Q: What does SevenNet-0 (machine-learned potential) give for lithium silver fluoride (LiAgF2) (P4/mmm, no. 123) (remark: without LO-TO splitting)?
A: The highest zone-center phonon frequency is 352 cm-1.

Q: What does WC give for MnFe (Pm-3m)?
A: The elastic Debye temperature is 540.9 K.

Q: What does HSE06@PBE give for CuAu-ordered Ga0.5Al0.5N?
A: The theoretical band gap is 4.17 eV.

Task: estimate the PBE result for D022 Al3V (remark: doubtful).
Answer: density of states within about 0.2 eV of the Fermi level 0.207 states/eV per atom

Task: estimate the PBE+D3(BJ) result for VWSSe3 (P3m1) (+2% biaxial strain in the (0001) plane).
Answer: density of states within about 0.2 eV of the Fermi level 0.202 states/eV per atom, spin polarisation near the Fermi level -42.49 %, largest spin moment on one atom 0.856 μB, energy relative to the unstrained cell 9.630 meV/atom and mean in-plane stress, positive in tension 4.151 GPa

Task: estimate the PBE+D3(BJ) result for ordered WS1.5Te0.5 (Pmn2_1, no. 31) (remark: doubtful).
Answer: mean electron effective mass 0.53 m_e

Q: What does LDA give for AlGa3N2AsP (Cm, no. 8) ((010) plane strained biaxially by +1.5%, remaining dimensions unchanged)?
A: The density of states within about 0.2 eV of the Fermi level is 0.098 states/eV per atom, the energy relative to the unstrained cell is 5.497 meV/atom and the mean in-plane stress, positive in tension is 3.798 GPa.

Q: What does PBE+U give for yttrium nickel fluoride (YNiF6) (P4_2/mcm, no. 132)?
A: The formation energy is -3.12 eV/atom.

Task: estimate the r²SCAN+rVV10 result for Ge2VSbTe5 (P3m1).
Answer: net magnetic moment 0.24 μB/atom

Task: estimate the SCAN result for WTaCSi (C2/m, no. 12).
Answer: density of states within about 0.2 eV of the Fermi level 0.347 states/eV per atom

Q: What does PBE give for SnZnO2 (R3m)?
A: The elastic constant C11 is 115.0 GPa, the elastic constant C12 is 76.30 GPa, the elastic constant C13 is 38.13 GPa, the elastic constant C33 is 107.2 GPa and the elastic constant C44 is -14.42 GPa.

Task: estimate the PET-MAD-S 1.6 (machine-learned potential) result for yttrium aluminum nitride (Y2Al3N5) (Immm, no. 71).
Answer: volume 11.1 Å³/atom

Q: What does revPBE+D3(BJ) give for wurtzite ZnO?
A: The volume is 12.2 Å³/atom.
When it is measured, the volume is 11.90 Å³/atom (298 K, diffraction).

Q: What does EAM (force field) give for Fe3Cu5 (Pmm2)?
A: The bulk modulus is 136 GPa.

Task: estimate the PBEsol result for CGeSi10 (Cm, no. 8).
Answer: formation energy 0.16 eV/atom

Task: estimate the GW (G0W0@PBE) result for wurtzite GaN (uniaxial [11-20] strain of +1%).
Answer: theoretical smallest direct gap 2.980 eV
As measured, unstrained GaN (wurtzite, P63mc) has a band gap of 3.4 eV (optical).